Relaxed structures from a DFT study of Bi on Mg's site in MgO (Fm-3m)

They can include metastable forms, forms that only their symmetry keeps from distorting, and reference structures, such as a clean host or a free molecule. Many lattices were held, and may come from another functional.

A supercell with the defect (1 Bi, 31 Mg and 32 O atoms, charge +3), relaxed in r2SCAN:
64
Lattice="0 8.3859 0 -8.3859 0 0 0 0 8.3859" pbc="T T T"
O -6.299 0.001 0
Mg -4.194 0.001 0
O -2.089 0.001 0
Bi -0.001 0 0
O -4.194 2.079 0
O -0.001 2.088 0
Mg -6.206 2.181 0
Mg -2.181 2.18 0
O -6.308 4.193 0
Mg -4.194 4.194 0
O -2.079 4.193 0
Mg -0.001 4.193 0
Mg -6.207 6.206 0
Mg -2.181 6.206 0
O -4.194 6.308 0
O -0.001 6.299 0
O -4.194 0.001 2.078
O -0.001 0.001 2.088
O -6.31 2.077 2.076
Mg -4.194 2.113 2.112
O -2.077 2.076 2.076
Mg -6.275 4.194 2.112
O -4.194 4.194 2.086
Mg -2.112 4.194 2.112
O -0.001 4.193 2.078
O -6.311 6.311 2.076
Mg -4.194 6.275 2.112
O -2.076 6.311 2.076
Mg -6.207 0.001 2.18
Mg -2.181 0.001 2.18
Mg -0.001 2.181 2.18
Mg -0.001 6.206 2.18
O -6.308 0.001 4.193
Mg -4.194 0.001 4.193
O -2.079 0.001 4.193
Mg -0.001 0.001 4.193
Mg -6.274 2.113 4.193
O -4.194 2.087 4.193
Mg -2.112 2.112 4.193
O 0 2.079 4.193
O -6.3 4.194 4.193
Mg -4.194 4.194 4.193
O -2.087 4.194 4.193
Mg 0 4.193 4.193
Mg -6.275 6.275 4.193
O -4.194 6.3 4.193
Mg -2.112 6.275 4.193
O 0 6.308 4.193
Mg -6.207 0 6.206
Mg -2.181 0 6.206
Mg -0.001 2.18 6.206
Mg -0.001 6.206 6.206
O -4.194 0.001 6.308
O -0.001 0.001 6.298
O -6.31 2.076 6.31
Mg -4.194 2.113 6.274
O -2.077 2.076 6.31
Mg -6.274 4.193 6.274
O -4.194 4.193 6.3
Mg -2.112 4.193 6.274
O -0.001 4.193 6.308
O -6.311 6.31 6.31
Mg -4.194 6.274 6.274
O -2.076 6.311 6.31

A supercell with the defect (1 Bi, 107 Mg and 108 O atoms, charge +3), relaxed in r2SCAN:
216
Lattice="0 12.5789 0 -12.5789 0 0 0 0 12.5789" pbc="T T T"
O -10.486 0 0
Mg -8.3 0 0
O -6.29 0 0
Mg -4.279 0 0
O -2.093 0 0
Bi 0 0 0
O -8.382 2.086 0
Mg -6.289 2.114 0
O -4.197 2.085 0
O 0 2.093 0
Mg -10.388 2.191 0
Mg -2.192 2.191 0
O -10.494 4.197 0
Mg -8.363 4.216 0
O -6.29 4.193 0
Mg -4.216 4.216 0
O -2.085 4.197 0
Mg 0 4.279 0
Mg -10.466 6.29 0
O -8.387 6.29 0
Mg -6.29 6.29 0
O -4.193 6.29 0
Mg -2.114 6.289 0
O 0 6.289 0
Mg 0 8.3 0
O -10.494 8.382 0
Mg -8.363 8.363 0
O -6.29 8.386 0
Mg -4.216 8.363 0
O -2.086 8.382 0
Mg -10.388 10.388 0
Mg -2.191 10.388 0
O -8.382 10.494 0
Mg -6.29 10.466 0
O -4.197 10.494 0
O 0 10.486 0
O -8.382 0 2.085
Mg -6.29 0 2.114
O -4.197 0 2.085
O 0 0 2.093
O -10.506 2.073 2.073
Mg -8.364 2.11 2.11
O -6.29 2.095 2.094
Mg -4.215 2.11 2.11
O -2.073 2.073 2.073
Mg -10.469 4.215 2.11
O -8.392 4.188 2.091
Mg -6.29 4.2 2.104
O -4.188 4.188 2.091
Mg -2.11 4.215 2.11
O 0 4.197 2.086
O -10.485 6.29 2.094
Mg -8.379 6.29 2.104
O -6.29 6.29 2.095
Mg -4.2 6.29 2.104
O -2.095 6.29 2.094
Mg 0 6.29 2.113
Mg -10.469 8.364 2.11
O -8.392 8.392 2.091
Mg -6.29 8.379 2.104
O -4.188 8.392 2.091
Mg -2.11 8.364 2.11
O 0 8.382 2.085
O -10.506 10.506 2.073
Mg -8.364 10.469 2.11
O -6.29 10.485 2.094
Mg -4.215 10.469 2.11
O -2.073 10.506 2.073
Mg -10.388 0 2.191
Mg -2.191 0 2.191
Mg 0 2.191 2.191
Mg 0 10.388 2.191
O -10.494 0 4.197
Mg -8.363 0.001 4.216
O -6.29 0 4.193
Mg -4.216 0 4.216
O -2.085 0 4.197
Mg -10.469 2.11 4.215
O -8.392 2.091 4.187
Mg -6.29 2.104 4.2
O -4.188 2.091 4.188
Mg -2.11 2.11 4.215
O 0 2.086 4.197
O -10.488 4.188 4.187
Mg -8.38 4.199 4.199
O -6.29 4.191 4.191
Mg -4.199 4.199 4.199
O -2.091 4.188 4.188
Mg 0 4.216 4.216
Mg -10.475 6.29 4.2
O -8.388 6.29 4.191
Mg -6.29 6.29 4.198
O -4.191 6.29 4.191
Mg -2.104 6.29 4.2
O 0 6.29 4.193
O -10.488 8.392 4.187
Mg -8.38 8.381 4.199
O -6.29 8.388 4.191
Mg -4.199 8.38 4.199
O -2.091 8.392 4.188
Mg 0 8.363 4.216
Mg -10.469 10.469 4.215
O -8.392 10.488 4.187
Mg -6.29 10.475 4.2
O -4.188 10.488 4.188
Mg -2.11 10.469 4.215
O 0 10.494 4.197
Mg 0 0 4.279
Mg -10.466 0 6.289
O -8.387 0 6.289
Mg -6.29 0 6.289
O -4.193 0 6.289
Mg -2.113 0 6.289
O 0 0 6.289
O -10.485 2.095 6.289
Mg -8.379 2.104 6.29
O -6.29 2.095 6.29
Mg -4.2 2.104 6.29
O -2.095 2.095 6.29
Mg 0 2.114 6.29
Mg -10.475 4.2 6.29
O -8.388 4.191 6.289
Mg -6.29 4.198 6.29
O -4.191 4.191 6.289
Mg -2.104 4.2 6.29
O 0 4.193 6.289
O -10.484 6.29 6.289
Mg -8.382 6.29 6.289
O -6.29 6.29 6.289
Mg -4.198 6.29 6.289
O -2.095 6.29 6.289
Mg 0 6.29 6.289
Mg -10.475 8.379 6.289
O -8.388 8.388 6.289
Mg -6.29 8.382 6.289
O -4.191 8.388 6.289
Mg -2.104 8.379 6.289
O 0 8.386 6.289
O -10.485 10.485 6.289
Mg -8.379 10.475 6.289
O -6.29 10.484 6.289
Mg -4.2 10.475 6.289
O -2.094 10.485 6.289
Mg 0 10.466 6.289
Mg 0 0 8.3
O -10.494 0 8.382
Mg -8.363 0 8.363
O -6.29 0 8.386
Mg -4.216 0 8.363
O -2.085 0 8.382
Mg -10.469 2.11 8.364
O -8.392 2.091 8.391
Mg -6.29 2.104 8.379
O -4.188 2.091 8.391
Mg -2.11 2.11 8.364
O 0 2.085 8.382
O -10.488 4.188 8.391
Mg -8.38 4.199 8.38
O -6.29 4.191 8.388
Mg -4.199 4.199 8.38
O -2.091 4.188 8.391
Mg 0 4.216 8.363
Mg -10.475 6.29 8.379
O -8.388 6.29 8.388
Mg -6.29 6.29 8.381
O -4.191 6.29 8.388
Mg -2.104 6.289 8.379
O 0 6.29 8.386
O -10.488 8.392 8.391
Mg -8.38 8.38 8.38
O -6.29 8.388 8.388
Mg -4.199 8.38 8.38
O -2.091 8.392 8.391
Mg 0 8.363 8.363
Mg -10.469 10.469 8.364
O -8.392 10.488 8.391
Mg -6.29 10.475 8.379
O -4.188 10.488 8.391
Mg -2.11 10.469 8.364
O 0 10.494 8.382
Mg -10.388 0 10.388
Mg -2.191 0 10.388
Mg 0 2.191 10.388
Mg 0 10.388 10.388
O -8.382 0 10.494
Mg -6.29 0 10.465
O -4.197 0 10.493
O 0 0 10.486
O -10.506 2.073 10.506
Mg -8.364 2.11 10.469
O -6.29 2.094 10.485
Mg -4.215 2.11 10.469
O -2.073 2.073 10.506
Mg -10.469 4.215 10.469
O -8.392 4.188 10.488
Mg -6.29 4.2 10.475
O -4.188 4.188 10.488
Mg -2.11 4.215 10.469
O 0 4.197 10.493
O -10.485 6.29 10.484
Mg -8.379 6.29 10.475
O -6.29 6.29 10.484
Mg -4.2 6.289 10.475
O -2.095 6.289 10.484
Mg 0 6.289 10.465
Mg -10.469 8.364 10.469
O -8.392 8.392 10.488
Mg -6.29 8.379 10.475
O -4.188 8.392 10.488
Mg -2.11 8.364 10.469
O 0 8.382 10.493
O -10.506 10.506 10.506
Mg -8.364 10.469 10.469
O -6.29 10.485 10.484
Mg -4.215 10.469 10.469
O -2.073 10.506 10.506

A supercell with the defect (1 Bi, 31 Mg and 32 O atoms, charge +3), relaxed in HSE06 with r2SCAN's correction to the forces for the k-mesh:
64
Lattice="0 8.3936 0 -8.3936 0 0 0 0 8.3936" pbc="T T T"
O -6.319 0 0.001
Mg -4.197 0.001 0
O -2.076 0.001 -0.001
Bi -0.001 0 0
O -4.198 2.079 0
O -0.001 2.075 0.001
Mg -6.213 2.181 0
Mg -2.182 2.182 0
O -6.316 4.197 0
Mg -4.197 4.197 0
O -2.079 4.197 0
Mg -0.001 4.197 0
Mg -6.213 6.213 0
Mg -2.181 6.213 0
O -4.197 6.316 0
O 0 6.319 -0.001
O -4.197 0.001 2.078
O 0 0.001 2.075
O -6.317 2.078 2.078
Mg -4.197 2.114 2.114
O -2.078 2.078 2.078
Mg -6.28 4.197 2.114
O -4.197 4.197 2.087
Mg -2.114 4.197 2.114
O -0.001 4.197 2.078
O -6.317 6.316 2.078
Mg -4.197 6.28 2.114
O -2.078 6.317 2.077
Mg -6.213 0.001 2.181
Mg -2.181 0.001 2.181
Mg -0.001 2.182 2.181
Mg 0 6.213 2.181
O -6.316 0.001 4.197
Mg -4.197 0.001 4.197
O -2.079 0.001 4.197
Mg -0.001 0.001 4.197
Mg -6.281 2.114 4.197
O -4.198 2.088 4.197
Mg -2.114 2.114 4.197
O -0.001 2.079 4.197
O -6.307 4.197 4.197
Mg -4.197 4.197 4.197
O -2.088 4.197 4.197
Mg -0.001 4.197 4.197
Mg -6.28 6.28 4.197
O -4.197 6.307 4.197
Mg -2.114 6.281 4.197
O -0.001 6.316 4.197
Mg -6.213 0 6.213
Mg -2.182 0.001 6.213
Mg -0.001 2.181 6.213
Mg -0.001 6.213 6.213
O -4.198 0.001 6.315
O -0.001 0 6.319
O -6.317 2.078 6.316
Mg -4.198 2.114 6.28
O -2.078 2.078 6.316
Mg -6.281 4.197 6.28
O -4.198 4.197 6.306
Mg -2.114 4.197 6.28
O -0.001 4.197 6.315
O -6.317 6.317 6.316
Mg -4.197 6.28 6.28
O -2.078 6.317 6.316

A supercell with the defect (1 Bi, 31 Mg and 32 O atoms, charge +3), relaxed in PBEsol with r2SCAN's correction to the forces for the k-mesh:
64
Lattice="0 8.4158 0 -8.4158 0 0 0 0 8.4158" pbc="T T T"
O -6.32 0.001 -0.001
Mg -4.209 0.001 0
O -2.098 0 0.001
Bi -0.001 0 0
O -4.208 2.085 0
O 0 2.097 -0.001
Mg -6.231 2.186 0
Mg -2.186 2.186 0
O -6.332 4.208 0
Mg -4.209 4.208 0
O -2.085 4.208 0
Mg -0.001 4.208 0
Mg -6.231 6.231 0
Mg -2.186 6.231 0
O -4.209 6.332 0
O -0.001 6.319 0.001
O -4.209 0 2.084
O -0.001 0 2.097
O -6.334 2.083 2.083
Mg -4.209 2.12 2.119
O -2.083 2.083 2.083
Mg -6.297 4.208 2.119
O -4.209 4.208 2.093
Mg -2.12 4.208 2.119
O -0.001 4.208 2.084
O -6.334 6.334 2.083
Mg -4.209 6.297 2.119
O -2.084 6.333 2.083
Mg -6.231 0.001 2.185
Mg -2.186 0 2.186
Mg -0.001 2.186 2.185
Mg -0.001 6.231 2.186
O -6.332 0.001 4.208
Mg -4.209 0.001 4.208
O -2.085 0.001 4.208
Mg -0.001 0.001 4.208
Mg -6.297 2.12 4.208
O -4.208 2.094 4.208
Mg -2.12 2.12 4.208
O -0.001 2.085 4.208
O -6.323 4.209 4.208
Mg -4.208 4.208 4.208
O -2.094 4.208 4.208
Mg -0.001 4.208 4.208
Mg -6.297 6.297 4.208
O -4.209 6.323 4.208
Mg -2.12 6.297 4.208
O -0.001 6.332 4.208
Mg -6.231 0.001 6.23
Mg -2.186 0.001 6.23
Mg 0 2.186 6.23
Mg -0.001 6.231 6.23
O -4.208 0.001 6.331
O 0 0.001 6.319
O -6.333 2.084 6.333
Mg -4.208 2.12 6.297
O -2.083 2.083 6.333
Mg -6.297 4.208 6.297
O -4.208 4.208 6.323
Mg -2.12 4.208 6.297
O -0.001 4.208 6.331
O -6.334 6.334 6.333
Mg -4.209 6.297 6.297
O -2.083 6.334 6.333
